compound  symmetry  system  theory  remark  result  observed
ReNiBi  F-43m  -  DFT (PBEsol)  doubtful  max. atomic spin moment ms 1.966 μ_B  -
low-temperature 2H-barium manganite  -  -  DFT (PBEsol)  -  max. atomic spin moment ms 2.701 μ_B  ordered moment 1.31 μB (for Mn, at 1.7 K, by neutron diffraction, on a powder)
AlO₆RuSb₂  C2/m, no. 12  under 12 GPa pressure  DFT-LDA  doubtful  max. atomic spin moment ms 0.001 μ_B  -
AlGaMn₂O₅  P6₃/mmc, no. 194  -  r2SCAN meta-GGA  -  max. atomic spin moment ms 4.450 μ_B  -
VSe2  -  sheet, on the lattice of NbSe2  DFT (PBE)  -  max. atomic spin moment ms 1.101 μ_B  -
Mn2VP2O9  I4cm  -  PBE+U  -  max. atomic spin moment ms 4.620 μ_B  -
HgMnTe₂  P4̄m2, no. 115  -  HSE06 hybrid DFT  not the ground state  max. atomic spin moment ms 4.490 μ_B  -
NbO₆SeV  Ima2, no. 46  -  PBE+U  -  max. atomic spin moment ms 1.020 μ_B  -
FeNiO₆Ti₂  R3, no. 146  +2% biaxial strain in (0001), no Poisson relaxation  DFT (PBE)  -  max. atomic spin moment ms 3.686 μ_B; average of the two in-plane principal stresses (tension taken as positive) 8.667 GPa  -
InMo₄Se₈  F4̄3m, no. 216  -  r2SCAN meta-GGA  -  max. atomic spin moment ms 0.254 μ_B  -
Ga₂MnPt₄Re  R3̄m, no. 166  under 1.5 GPa pressure  DFT (PBE)  doubtful: the cell may not be fully relaxed  max. atomic spin moment ms 3.577 μ_B  -
CoNi₂O₆W  R3, no. 146  -  HSE06 hybrid DFT  -  max. atomic spin moment ms 2.669 μ_B  -